compound	space group	system	lab value	theory	remark	result
ordered Cd0.25Hg0.5Zn0.25Te	R3m, #160	-	-	WC	-	heat of formation -0.2 eV/atom
SnSi3	P3m1	-	-	B1WC	-	calculated band gap 0.7 eV
Hf2VN3	Immm	-	-	HSE06	-	density of states N(E) averaged over approximately E_F ± 0.2 eV 0.143 states/eV per atom; electron spin polarization in an energy window around E_F -31.26 %; highest spin magnetic moment among all atomic sites 2.102 μB
LuTaSe4	P2/c, #13	uniaxial strain ε = -1% along [010]	-	HSE06	-	calculated direct gap E_g,dir 1.230 eV; E_strain 0.473 meV atom⁻¹; uniaxial stress (+ tensile, − compressive) -0.636 GPa
HfSnPt2Se8	P2/m, #10	under uniaxial strain of +2.4% in the [100] direction, other dimensions fixed	-	vdW-DF-cx	-	E_strain 4.507 meV atom⁻¹; uniaxial stress (+ tensile, − compressive) 2.499 GPa
LaIrCoO6	P312	-	-	HSE06	doubtful	calculated band gap 1.3 eV
ordered Sr0.5Ca0.5O	I41/amd, #141	-	-	PBEsol	-	frequency of the lowest Γ-point optical mode (negative values denote imaginary frequencies) 141.2 cm^-1; ⟨ε_∞⟩ 3.869; direction-averaged n(0) 1.967; birefringence n_∥ − n_⊥ relative to the optic axis 0.001
GaB3As3Sb	Cm, #8	-	-	r²SCAN	-	ρ 5.496 g/cm³; ⟨d_NN⟩ 2.166 Å; a-axis lattice constant 12.07 Å; unit-cell parameter b 3.582 Å; unit-cell edge length c 6.368 Å; conventional unit-cell parameter β 99.97 °
TiAl2	Cmmm, #65	under +4.5% shear between [100] and [001]	-	PBEsol	-	calculated band gap 0.0 eV
GdScO3	Pnma, #62	uniaxial strain ε = -3% along [001]	-	BEEF-vdW	-	highest spin magnetic moment among all atomic sites 6.759 μB
cubic HgTe	F-43m, #216	-	volume = 33.70 Å³/atom (diffraction)	PET-OMat-S+D3(BJ) (machine-learned potential)	-	atomic volume 35 Å3/atom
ordered GaTeBr0.5I0.5	Cm, #8	-	-	PET-OMat-S+D3(BJ) (machine-learned potential)	-	atomic volume 33 Å3/atom
half-Heusler TiPtGe	F-43m	-	-	r²SCAN	doubtful	⟨ε_∞⟩ 17.45; direction-averaged n(0) 4.177
AsOF	P-1, #2	pressure: 4 GPa	-	HSE06+D3	-	atomic volume 13 Å3/atom
Ba2Au	R-3m	-	-	PET-OMAD-S (machine-learned potential)	-	frequency of the lowest Γ-point optical mode (negative values denote imaginary frequencies) 54.96 cm^-1
ordered Ba0.5Sr0.5CaOTe	P3m1, #156	under biaxial strain of +2.4% in the (0001) plane	-	HSE06	-	calculated direct gap E_g,dir 3.044 eV
YMoSi	P4/nmm, #129	-	-	LDA	doubtful: it includes the strain energy of another functional's geometry	heat of formation -0.6 eV/atom
ordered InP0.4As0.4Sb0.2	Imm2, #44	-	-	PBEsol	-	polycrystalline shear modulus in the Voigt-Reuss-Hill approximation 27.04 GPa; polycrystalline Young's modulus (Hill) 69.89 GPa; Poisson's ratio (Hill) 0.292; empirically estimated Vickers hardness 4.083 GPa; longitudinal sound velocity v_l (polycrystalline) 4.150 km/s; polycrystalline shear wave velocity 2.248 km/s
CaMgSe2	P4/mmm	-1.5% biaxial strain in the (100) plane, other dimensions held	-	PET-OMAD-S+D3(BJ) (machine-learned potential)	-	E_strain 4.853 meV atom⁻¹; mean in-plane stress (negative in compression) -2.444 GPa
Hf6Mo3Tl2In	Cmmm, #65	-	-	PBEsol	-	calculated band gap 0.0 eV
Mg2CdZnTe4	Pmm2	-	-	PBEsol	-	atomic volume 32 Å3/atom
InGeTe	R-3m, #166	-	-	vdW-DF2	-	heat of formation -0.2 eV/atom
Ti2ZnGe3	Amm2	+1% biaxial strain in the (100) plane	-	HSE06	-	calculated band gap 0.0 eV
TlAlPAs	R3m, #160	at the lattice parameters of InAlPAs	-	r²SCAN	-	frequency of the lowest Γ-point optical mode (negative values denote imaginary frequencies) 30.20 cm^-1